crystal	symmetry	system	functional	volume [Å3/atom]	experiment
Sn3GeTe4	Pm-3m	-	r2SCAN+rVV10	30	-
hexagonal intermetallic Zr5Sn3	#193	-	DFT (LDA)	22	-
orthorhombic AgGePS	#29	-	DFT-r2SCAN	22	-
monoclinic SOF2	#14	-	r2SCAN+rVV10	15	-
Gd2In	P63/mmc	-	DFT-r2SCAN	29	volume = 28.57 Å³/atom (diffraction)
trigonal intermetallic Ti36Ni	#164	nonmagnetic calculation	DFT-r2SCAN	17	-
monoclinic Mo7TeBr16Cl8	#8	-	r2SCAN+U+rVV10	29	-
hexagonal intermetallic CaGa5	#191	-	r2SCAN+rVV10	20	-
MnPdGe	P-62m	-	DFT-r2SCAN	15	volume = 15.17 Å³/atom (diffraction)
tetragonal intermetallic La2MgPd2	#127	-	DFT-r2SCAN	25	-
orthorhombic Y2SiTe	#63	-	DFT-HSE06	25	-
rhombohedral BiSbTe3	#160	-	vdW-DF-cx	33	-